Calculated properties

Task: estimate the GW (G0W0 from r2SCAN) result for TiHf$_{3}$O$_{8}$ (Cmmm, No. 65) (on the lattice of Hf3ZrO8).
Answer: calculated VBM–CBM gap 3.00 eV

Q: What does HSE03 give for Ag2CuSbTe4 (I-42m)?
A: The calculated VBM–CBM gap is 0.00 eV.

Q: What does HSE06 hybrid DFT give for Hg$_{2}$ZnPb$_{3}$Te$_{6}$ (Cmmm, No. 65)?
A: The calculated VBM–CBM gap is 0.00 eV.

Task: estimate the HSE06 hybrid DFT result for Sr3Mg4Y (P4/mmm).
Answer: calculated VBM–CBM gap 0.00 eV

Q: What does DFT (PBEsol) give for W$_{2}$MoTa$_{3}$C$_{3}$ (P3m1, No. 156)?
A: The calculated VBM–CBM gap is 0.00 eV.

Q: What does HSE06 hybrid DFT give for CsSbTe$_{2}$ (R3m, No. 160) (+2.4% shear strain between [0001] and [11-20])?
A: The calculated VBM–CBM gap is 1.09 eV.

Q: What does r2SCAN+D3(BJ)-ATM give for Ti$_{3}$Te$_{4}$ (R$\bar{3}$, No. 148) (+1% biaxial strain in the (0001) plane)?
A: The calculated VBM–CBM gap is 0.00 eV.

As measured, Nb5Si3 (I4/mcm) has a band gap of 0 eV (metallic, no gap).
Q: What does HSE06 hybrid DFT give for pentaniobium trisilicide (I4/mcm, No. 140)?
A: The calculated VBM–CBM gap is 0.00 eV.

Q: What does PBEsol+SOC give for CrPt3 (I4/mmm) (spins parallel)?
A: The calculated VBM–CBM gap is 0.00 eV.

Task: estimate the HSEsol result for GeSiO3 (Pm-3m).
Answer: calculated VBM–CBM gap 3.43 eV

Task: estimate the r2SCAN meta-GGA result for Hg$_{3}$CdTe$_{4}$ (I$\bar{4}$2m, No. 121) (-2% biaxial strain in the (100) plane).
Answer: calculated VBM–CBM gap 0.00 eV

Task: estimate the AM05 result for Si$_{3}$GeSn$_{2}$ (P3m1, No. 156) (-3% biaxial strain in the (0001) plane).
Answer: calculated VBM–CBM gap 0.00 eV

Task: estimate the HSE06+D3(BJ) result for VSSe (Cm).
Answer: calculated VBM–CBM gap 0.61 eV

Q: What does DFT-LDA give for Cd$_{2}$PbSTe$_{2}$ (Imm2, No. 44)?
A: The calculated VBM–CBM gap is 0.87 eV.

Task: estimate the DFT-LDA result for YIn2AlN4 (P4/mmm).
Answer: calculated VBM–CBM gap 0.19 eV

Q: What does TASK give for FePTe (P2$_{1}$/c, No. 14)?
A: The calculated VBM–CBM gap is 1.16 eV.

Measurements on unstrained AsSe (amorphous) find an optical gap of 1.55 eV (298 K, photon energy where absorption coefficient is about 8 cm-1, optical transmission).
Q: What does HSE06+D3(BJ) give for arsenic monoselenide (P2$_{1}$/c, No. 14) (+2% uniaxial strain along [010], other dimensions held)?
A: The calculated VBM–CBM gap is 1.89 eV.

Q: What does r2SCAN+rVV10 give for ZrSnPt2Se8 (P2/m)?
A: The calculated VBM–CBM gap is 0.58 eV.

Q: What does HISS give for Pd$_{2}$HfSe$_{6}$ (C2/m, No. 12)?
A: The calculated VBM–CBM gap is 0.44 eV.

Task: estimate the r2SCAN50 result for AlYSc$_{2}$N$_{4}$ (P4mm, No. 99).
Answer: calculated VBM–CBM gap 3.73 eV

Task: estimate the M05-2X result for CSi5 (C222).
Answer: calculated VBM–CBM gap 2.42 eV

Experiment gives unstrained MoP2 (orthorhombic Cmc21) a band gap of 0 eV (metallic, no gap).
Task: estimate the HSE06 hybrid DFT result for MoP2 (Cmc21) (+1.6% biaxial strain in the (001) plane, other dimensions held).
Answer: calculated VBM–CBM gap 0.00 eV

Task: estimate the DFT-LDA result for Sn$_{4}$ZrS$_{4}$Se$_{6}$ (P3m1, No. 156).
Answer: calculated VBM–CBM gap 0.33 eV

Task: estimate the PBEsol+D3(BJ) result for HgCdS$_{2}$ (Pna2$_{1}$, No. 33).
Answer: calculated VBM–CBM gap 0.20 eV